Computed values

compound; space group; theory; volume [Å³/atom]; experiment
Ta2BSe2; R-3m; r2SCAN+D4; 18.0; -
KBiF₆ (potassium hexafluorobismuthate); R-3; r2SCAN meta-GGA; 15.5; KBiF6 (P-4c2): volume = 17.33 Å³/atom (diffraction)
RbAuF6; R-3; r2SCAN meta-GGA; 15.9; -
BaCu2In; R-3m; DFT (PBEsol); 24.2; -
MgZr2RuH4; P4/mmm; DFT (PBEsol); 10.7; -
CuSrPF; P4/nmm; r2SCAN meta-GGA; 17.1; -
Ca₃AsCl₃; I4₁32; r2SCAN meta-GGA; 27.6; -
AlTbLi₂; Fm-3m; DFT (PBEsol); 18.5; -
Hg₂AgTe₂I; Cm; r2SCAN meta-GGA; 35.8; -
TlHClF; Ima2; r2SCAN meta-GGA; 20.9; -
Pd₂LaAs₂; I4/mmm; r2SCAN meta-GGA; 19.6; -
Rh2TlP2; I4/mmm; r2SCAN meta-GGA; 20.0; -
PbCa₃Se₄; I4/mmm; r2SCAN+rVV10; 26.7; -
Na₃PO₂S₂ (trisodium dithiophosphate); C2; r2SCAN+rVV10; 18.2; Na3PO2S2 (Pbca): volume = 18.17 Å³/atom (diffraction)
Mo₃Zn₂O₈; P2₁3; r2SCAN meta-GGA; 11.6; Mo3Zn2O8 (P63mc): volume = 11.00 Å³/atom (18 K, diffraction)
NaSmC₂O₆; R-3; r2SCAN meta-GGA; 12.4; -
HfMoSb4; Cm; r2SCAN meta-GGA; 23.1; -
La3Zn; Pm-3m; r2SCAN meta-GGA; 30.3; -
SnAg₂BaTe₄; I222; r2SCAN+rVV10; 33.5; -
NaHS (sodium hydrogen sulfide); R3m; r2SCAN meta-GGA; 16.8; -
Ge₃F₈; C2/m; r2SCAN meta-GGA; 14.3; -
Ba2HgAs2; Cmc21; r2SCAN+rVV10; 32.2; -
BiSbS₃; P2₁/m; r2SCAN meta-GGA; 26.9; -
LaBN; Cmcm; r2SCAN meta-GGA; 14.3; -